Calculated properties

| Formula | Space group | Case | Method | Remark | Result | lab value |
|---|---|---|---|---|---|---|
| VCrSe4 | P2/m | - | r²SCAN+rVV10 | doubtful: two programs disagree under rVV10 | net magnetic moment μ 0.55 μB per atom | - |
| LaSrF₅ | #15 | - | SevenNet-l3i5 (machine-learned potential) | - | highest Γ-point phonon frequency of the simulation cell 408.1 1/cm | - |
| Ru₃MnV₂ | #123 | - | DFT-PBEsol | not the ground state | unit cell dimension a 2.988 Å; unit-cell parameter c 8.838 Å; mass density 9.683 g/cm³; ⟨dNN⟩ 2.548 Å; average bond length from Ru to its 14 closest atoms 2.746 Å | - |
| ordered MgVI₁.₅Br₂.₅ | #8 | - | PBEsol+SOC | not the ground state | net magnetic moment μ 0.50 μB per atom | - |
| LaRa₂SbO₆ | #148 | -0.75% [11-20] uniaxial strain | PET-MAD-S 1.6 (machine-learned potential) | - | volume per atom 16.8 A^3/atom | - |
| Al₃RhNiNb | #139 | - | DFT (r2SCAN) | - | density of states N(E) averaged over approximately EF ± 0.4 eV 0.494 states/eV per atom; highest Γ-point phonon frequency of the simulation cell 364.9 1/cm; alloy formation enthalpy from the P4/mmm parent compounds NbNi₂Al₃ and NbRh₂Al₃ 32.93 meV per atom | - |
| PtS₂Cl₂ | #12 | +2.4% uniaxial deformation along [010], cell otherwise fixed | vdW-DF3-opt2 | without LO-TO splitting | ω_max(Γ) 423 1/cm | - |
| ordered Ta₀.₅Nb₀.₅W | #216 | - | PET-OMAD-S (machine-learned potential) | - | longitudinal wave speed cL in a polycrystal 4.422 km/s; transverse wave speed cT in a polycrystalline solid 2.042 km/s; elastic Debye temperature θD 269.0 K | - |
| anticotunnite Li₂O | - | under biaxial strain of +2.4% in the (001) plane | DFT-PBEsol | without LO-TO splitting | ω_max(Γ) 654 1/cm | unstrained Li2O (antifluorite, Fm-3m): highest zone-centre phonon = 520 cm⁻¹ (powder, Raman spectroscopy) |
| AuBaO₂ | #194 | - | DFT (r2SCAN) | - | lowest zone-center optical phonon frequency (negative if imaginary) 25.08 1/cm | - |
| Sc3Pt2Ga | Immm | - | DFT-PBEsol | - | density of states N(E) averaged over approximately EF ± 0.4 eV 0.563 states/eV per atom; highest Γ-point phonon frequency of the simulation cell 315.0 1/cm | - |
| Ca2RhSi | Amm2 | - | DFT (r2SCAN) | - | volume per atom 24.2 A^3/atom | - |
| Pd₄Ru₂Sc₃Zr₃ | #139 | under biaxial strain of +0.8% in the (110) plane | SevenNet-l3i5 (machine-learned potential) | without LO-TO splitting | ω_max(Γ) 231 1/cm | - |
| perovskite ZnKF₃ | #221 | under biaxial strain of +3% in the (001) plane | DFT-PBEsol | - | volume per atom 13.8 A^3/atom | unstrained ZnKF3 (Pm-3m): volume = 13.29 Å³/atom (diffraction) |
| anti-Ruddlesden-Popper Ca₄Sb₂O | - | - | DFT-PBEsol | - | lowest zone-center optical phonon frequency (negative if imaginary) 75.78 1/cm | - |
| CaAgSeBr | R-3m | on the lattice of CaAgSeI | DFT (LDA) | without LO-TO splitting | ω_max(Γ) 240 1/cm | - |
| Al₂In₅P₇ | #160 | - | r²SCAN+D4+SOC | doubtful: it includes the strain energy of another functional's geometry | ΔEf -0.45 eV/atom | - |
| CsIBr₆ | #166 | - | r²SCAN+D3(BJ)-ATM | - | hole conductivity effective mass (directional harmonic mean) 1.455 m_0 | - |
| ZnAgCaSi₂ | #119 | - | hybrid DFT (HSE06) | - | density of states N(E) averaged over approximately EF ± 0.2 eV 0.152 states/eV per atom | - |
| SnSi5C6 | P3m1 | - | DFT (r2SCAN) | - | elastic modulus C13 55.00 GPa; elastic modulus C33 527.9 GPa; elastic modulus C44 139.9 GPa; ν_VRH 0.177; empirical Vickers hardness estimate 25.58 GPa; longitudinal wave speed cL in a polycrystal 10.28 km/s | - |
| ordered Ba₀.₅Ca₀.₅As | #187 | +2% uniaxial deformation along [1-100], cell otherwise fixed | DFT (r2SCAN) | - | strain energy 2.926 meV per atom; uniaxial normal stress (compression negative) 1.475 GPa | - |
| MgHg₂Te₃ | #44 | - | DFT-PBEsol | without LO-TO splitting | ω_max(Γ) 244 1/cm | - |
| Ga₂Ti₄VTa | #139 | under biaxial strain of -1% in the (001) plane | DFT-PBEsol | - | density of states N(E) averaged over approximately EF ± 0.2 eV 1.210 states/eV per atom; spin polarisation of the electronic states near the Fermi level -5.16 %; largest single-site spin moment (m_max) 0.788 μ_B; strain energy 0.609 meV per atom; half-trace of the in-plane stress tensor (compression negative) -0.735 GPa | - |
| Pb3HgSnTe5 | R3m | - | PET-OMAD-S (machine-learned potential) | - | elastic modulus C11 47.60 GPa; elastic modulus C12 42.84 GPa; elastic modulus C13 34.78 GPa; elastic modulus C33 54.52 GPa; elastic modulus C44 2.32 GPa | - |
| HfPt2B2 | I4/mmm | - | MACE-MPA-0 (machine-learned potential) | - | ΔEf -0.57 eV/atom | - |
| ordered Hg₀.₂Zn₀.₈Te | #160 | under 1 GPa | hybrid DFT (HSE06) | - | volume per atom 29.6 A^3/atom | - |
| NiSi | #59 | using the NiAl cell parameters | WC | - | density of states N(E) averaged over approximately EF ± 0.2 eV 0.282 states/eV per atom; average Fermi velocity 4.403 10⁵ m/s | - |
| WVS3Se | P3m1 | +1.5% biaxial strain in the (0001) plane | PBEsol+SOC | - | density of states N(E) averaged over approximately EF ± 0.2 eV 0.372 states/eV per atom; largest single-site spin moment (m_max) 0.696 μ_B; largest absolute orbital contribution to an atom's magnetic moment 0.008 μ_B | - |
| GaTaTiC | #164 | under biaxial strain of -3% in the (0001) plane | GAM | - | density of states N(E) averaged over approximately EF ± 0.2 eV 0.283 states/eV per atom; strain energy 32.27 meV per atom; half-trace of the in-plane stress tensor (compression negative) -13.08 GPa | - |
| AgMo₃ | #223 | - | EAM (force field) | without LO-TO splitting | ω_max(Γ) 323 1/cm | - |
| TaZnGaMg | I-4m2 | - | hybrid DFT (HSE06) | - | density of states N(E) averaged over approximately EF ± 0.2 eV 0.689 states/eV per atom; average Fermi velocity 3.953 10⁵ m/s; arithmetic mean of the Voigt and Reuss shear moduli 51.34 GPa; Hill Young's modulus EH 133.0 GPa; elastic modulus C11 160.6 GPa; elastic modulus C12 65.61 GPa | - |
| Ir₂FeMn | #119 | - | DFT (r2SCAN) | without LO-TO splitting | ω_max(Γ) 281 1/cm | - |